First-principles data

Al4Au2Ga6Pt3 (space group I4/mmm)
functional: DFT (r2SCAN)
formation energy from the elements: -0.6 eV atom⁻¹

HOPm (space group R-3m)
functional: DFT (r2SCAN)
formation energy from the elements: -2.4 eV atom⁻¹

H2MnNiO4 (space group Fdd2)
functional: DFT (r2SCAN)
formation energy from the elements: -1.5 eV atom⁻¹

η-MgZn2
functional: DFT (r2SCAN)
formation energy from the elements: -0.2 eV atom⁻¹
lab value: formation enthalpy -32.7 kJ/mol (MgZn2 type (C14), 298 K)

vanadium(IV) fluoride (space group Cmme)
functional: r2SCAN+U+rVV10
formation energy from the elements: -2.9 eV atom⁻¹
lab value: VF4 (P21/c): formation enthalpy -335.4 kcal/mol (298 K)

Ca3FeGe3Mn2 (space group Cmme)
functional: DFT (r2SCAN)
formation energy from the elements: -0.5 eV atom⁻¹

vanadium trifluoride (space group Fd-3m)
functional: r2SCAN+U+rVV10
formation energy from the elements: -3.2 eV atom⁻¹
lab value: VF3 (R-3c): formation enthalpy -1263 kJ/mol (quoted experimental enthalpy)

Cs2F6RhTl (space group Fm-3m)
functional: r2SCAN+rVV10
formation energy from the elements: -2.4 eV atom⁻¹